With r²SCAN, we obtain for the (101) facet of tetragonal Ba2Nb5O9 (space group #123) a surface energy per unit area of 1.48 J/m2. With PBEsol, we obtain for cubic CaB6 (space group #221) an average volume per atom of 10.0 A^3/atom. In the lab, it shows a volume of 10.21 Å³/atom (diffraction). With r²SCAN, we obtain for the (100) facet of orthorhombic ZrPd2Cu (space group #59) a surface energy per unit area of 1.67 J/m2. With r²SCAN, we obtain for the (010) surface of BaNiO2 (space group Cmcm) (no spin) an ionization potential of 1.42 eV. Calculations on cubic ordered Mg0.75Zn0.25Te (space group #215) with r²SCAN yield a ρ_calc of 4.15 g/cm3, an energy relative to competing phases of 15 meV/atom and a cohesive energy (E_coh) of 2.88 eV per atom. Calculations on cubic Cs2MnCl6 (space group #225) with r2SCAN+U+rVV10 yield a G of 9 GPa and an elastic modulus (E) of 22 GPa. With HSE06, we obtain for MgPTe3 (space group C2/m) a calculated VBM–CBM gap of 1.48 eV. Calculations on orthorhombic KCuO2 (space group #63) with HSE06 yield a calculated lowest direct bandgap of 3.35 eV. With r²SCAN, we obtain for hexagonal PrPt5 (space group #191) a ΔEf of -0.78 eV per atom. Calculations on rhombohedral Bi2SnTe4 (space group #166) with the RPA on parting layers (on PBEsol's orbitals, with r2SCAN+rVV10's spacing and relaxation) yield an exfoliation energy per unit area at the RPA level of 16.5 meV/Å². With RPBE, we obtain for tetragonal ScMgGa2 (space group #123) an adsorption energy of atomic hydrogen at the GGA-RPBE level of -0.16 eV. With r²SCAN, we obtain for Y2Zn15Al2 (space group R-3m) a ρ_calc of 6.79 g/cm3, an energy relative to competing phases of 2 meV/atom, a cohesive energy (E_coh) of 2.25 eV per atom and an electronic density of states at the Fermi level N(EF) of 0.17 per eV per atom. With r2SCAN+rVV10, we obtain for AuAl31Bi16Sb16 (space group C2) a ρ_calc of 5.38 g/cm3, an energy relative to competing phases of 61 meV/atom, a cohesive energy (E_coh) of 3.29 eV per atom and an electronic density of states at the Fermi level N(EF) of 0.22 per eV per atom. Calculations on the (103) facet of tetragonal ThRh2Ge2 (space group #139) with RPBE yield an adsorption energy of atomic oxygen at the GGA-RPBE level of -1.25 eV, an adsorption energy of atomic nitrogen at the GGA-RPBE level of -0.52 eV and a RPBE adsorption energy of N relative to that of O of 0.729 eV. Calculations on Ba2BiSbO6 (space group R-3) with r2SCAN, of the electrons alone, at long wavelengths yield a refractive index (RI) of 2.214 and a n_max − n_min of 0.031. With r²SCAN, we obtain for Ru15InB24 (space group P3m1) a bulk modulus K of 295 GPa. Calculations on the (010) facet of triclinic Hg8Bi (space group #2) with r²SCAN yield an E_vac − EF of 4.12 eV. With r²SCAN, we obtain for orthorhombic CoP (space group #62) a G of 118 GPa and an elastic modulus (E) of 296 GPa. Calculations on monoclinic Sr15Cu8CdO24 (space group #5) with HSE06 yield a ρ_calc of 5.60 g/cm3 and an energy relative to competing phases of 13 meV/atom. Calculations on the (102) facet of tetragonal ordered AlSb0.75As0.25 (space group #121) with RPBE yield an adsorption energy of atomic hydrogen at the GGA-RPBE level of 0.80 eV. Calculations on tetragonal SrAl2Te4 (space group #97) with the study of doping limits (r2SCAN, against HSE06's band edges) yield an n-type Fermi-level limit below EC of 0.27 eV, a p-type Fermi-level pinning energy above the valence-band maximum of 0.35 eV and a lower of the n-type and p-type doping limits of 0.27 eV. With HSE06, we obtain for tetragonal TaMo2O6 (space group #136) (no spin) a ΔEf of -2.14 eV per atom. With r2SCAN+D4, we obtain for the (0001) surface of Bi2Ge3Se6 (space group R3m) a surface energy per unit area of 0.14 J/m2. Calculations on tetragonal ordered Cs0.25Na0.75Li3GeO4 (space group #87) with DD-r2SCANH with spin-orbit coupling yield a DD-r2SCANH minimum direct gap minus fundamental gap of 0.07 eV. With r²SCAN, we obtain for hexagonal CaAgPb (space group #187) a G of 28 GPa and an elastic modulus (E) of 70 GPa. With r²SCAN, we obtain for the (010) facet of Co2Si-type Ni2Ge an adsorption energy of CO calculated with the r²SCAN functional of -1.78 eV. Calculations on tetragonal YPd7Au4 (space group #123) with r²SCAN yield a ΔEf of -0.36 eV per atom. With r2SCAN+rVV10, we obtain for the (110) facet of cubic Ba3BiO (space group #221) a surface energy per unit area of 0.51 J/m2. With PBEsol, we obtain for the (100) facet of triclinic CoNi7Si8 (space group #2) (no spin) a surface energy per unit area of 2.12 J/m2. With r²SCAN, we obtain for Zr2TaSi2 (space group P4/mbm) a ΔEf of -0.88 eV per atom. With HSE06+D3, we obtain for gamma-SnF2 (space group P41212) a calculated VBM–CBM gap of 4.15 eV. Calculations on the Te_{Ga} defect in tetragonal ordered CuGa0.5Al0.5Te2 (space group #82) with the study of a defect in HSE06 (with r2SCAN+rVV10's lattice and size correction) yield a HSE06 donor charge transition level below the conduction band minimum of 1.22 eV, a defect acceptor charge transition level (CTL) relative to EV from the HSE06 hybrid functional of 0.71 eV and a distance of the deepest charge transition level from the closer band edge, calculated with HSE06 of 0.71 eV.